Ag1 Pt8(0001) surface (P-31m, trigonal), 13.6 Å thick film / MS1 / work function 5.7 eV
As2 Be1 K2 Rb2 (R-3m, rhombohedral) / PBEsol / mean electron mass 0.26 electron masses
Cd2 Hg3 S3 Se2 (Imm2, orthorhombic) / PBEsol (remark: without LO-TO splitting) / top optical phonon 264 cm⁻¹
TiNiSnS3 (P21/m), sheet, 3 layers / HSE06 (remark: doubtful) / work function 4.0 eV
Zr2ZnGa3 (R-3m), neutral O interstitial, 24-atom cell / HSE06 / density of states within about 0.4 eV of the Fermi level 0.322 states/eV per atom
La3LuW6O24 (P1) / PBEsol (remark: doubtful) / hole mass (harmonic mean over directions) 4.146 m_e
CoNi2Al2 (I4/mmm), (001) surface, 21.5 Å film / r2SCAN / mean distance to the nearest neighbour 2.420 Å / distance between the film's outermost nuclei 20.06 Å / shortest distance between two atoms 2.399 Å
In3 Ru1(100) surface (P42/mnm, tetragonal), 10.5 Å thick film / r²SCAN+rVV10 (remark: doubtful: it includes the strain energy of another functional's geometry) / surface energy 1.7 J/m²
Au3 Cu1 Pd2 Sn6(110) surface (C2/m, monoclinic), 4.1 Å thick film / HSE06 / calculated band gap 0.0 eV
Fe13 Ir3 (P4/mmm, tetragonal) / HSE06 / net moment 2.6 μB per atom
Tl2In2ZrTe4 (P-1) / PBEsol / volume 31 Å³ per atom
Ni3GeSi2 (P21/m), (100) surface, 11.4 Å film / r²SCAN+rVV10 / work function 4.9 eV
YZr2N3 (P-3m1) / PBEsol / density of states within about 0.4 eV of the Fermi level 0.283 states/eV per atom
Ge1 S5 Se5 Sn4 (Cm, monoclinic), sheet, 1 ML / HSE06+D3 / mean distance to the nearest neighbour 2.559 Å / height between the outermost atoms 3.139 Å / lattice constant a 3.684 Å / lattice constant b 31.88 Å
C1 Ti1 V1(110) surface (I-42d, tetragonal), 4.8 Å thick film / r2SCAN / calculated band gap 0.0 eV
Au1 In4 Pd1 (P4/mmm, tetragonal), neutral palladium-on-gold antisite, 24-atom supercell, elemental reference states / LDA (remark: doubtful: it includes the strain energy of another functional's geometry) / defect formation energy -0.5 eV
In1 Pt1 Rh2 (I4/mmm, tetragonal), neutral vacant indium site, calculated in a cell of 32 atoms / v2-sregTM / density of states within about 0.4 eV of the Fermi level 1.127 states/eV per atom
Ti3VIn2 (Amm2) / PBEsol / density of states within about 0.4 eV of the Fermi level 1.114 states/eV per atom / spin polarisation near the Fermi level -0.95 % / highest zone-centre vibration of the computed cell 272.4 cm⁻¹ / largest spin moment on one atom 0.467 μB / energy of mixing from V2In and Ti2In in the I4/mmm structure 37.06 meV/atom
F2 O3 Te2 (P-1, triclinic), sheet, 2 ML / LDA / ionization potential 7.5 eV
CrGa2AlO6 (R3), neutral Ga vacancy (site 2 of 2), 40-atom cell, from the pure elements / r2SCAN (remark: doubtful) / defect formation energy 6.1 eV
Cu1 Te2 Zn1(11-20) surface (P3m1, trigonal), 6.2 Å thick film / HSEsol / density of states within about 0.2 eV of the Fermi level 0.408 states/eV per atom
Mg2Rh (Cmcm) / PET-OMAD-S (machine-learned potential) / bulk modulus 86 GPa
Ca2 Cr1 Nb1 O6(010) surface (P21/c, monoclinic), 5.5 Å thick film / HSE12 (remark: not the ground state) / net moment 0.3 μB per atom
La1 Mn2 N1 Si1 (Cmcm, orthorhombic), bismuth on the manganese site, 1 out of 12 / MACE-MPA-0 (machine-learned potential) (remark: not the ground state) / substitution energy 2.6 eV
Ti3VRu8Ni4 (I4/mmm) / optB86b-vdW (remark: doubtful: it includes the strain energy of another functional's geometry) / energy of formation -0.3 eV per atom
Ag5 Al1 (P-3m1, trigonal) / r²SCAN+SOC (remark: doubtful: it includes the strain energy of another functional's geometry) / energy of formation 0.0 eV per atom
Ru6NiAl7 (R-3) / SOGGA / density of states within about 0.4 eV of the Fermi level 0.702 states/eV per atom
Al5 Fe1 Mn4 (P4/mmm, tetragonal) / PBEsol / net moment 0.9 μB per atom
In3 Te1(110) surface (P4/mmm, tetragonal), 13.9 Å thick film / BLYP / calculated band gap 0.0 eV
Au1 Ba4 P1 S1 Te1 (Pm, monoclinic) / PBEsol (remark: doubtful: the gap is so narrow that the bands may be inverted) / hole mass (harmonic mean over directions) 0.497 m_e
Mo2 O6 V1 (P42/mnm, tetragonal) / BEEF-vdW / net moment 0.2 μB per atom
rhombohedral InSe, sheet, 2 ML / r²SCAN+D4 / electron affinity 4.4 eV [expt.: InSe (layered, R3m): electron affinity = 4.45 eV (few layers)]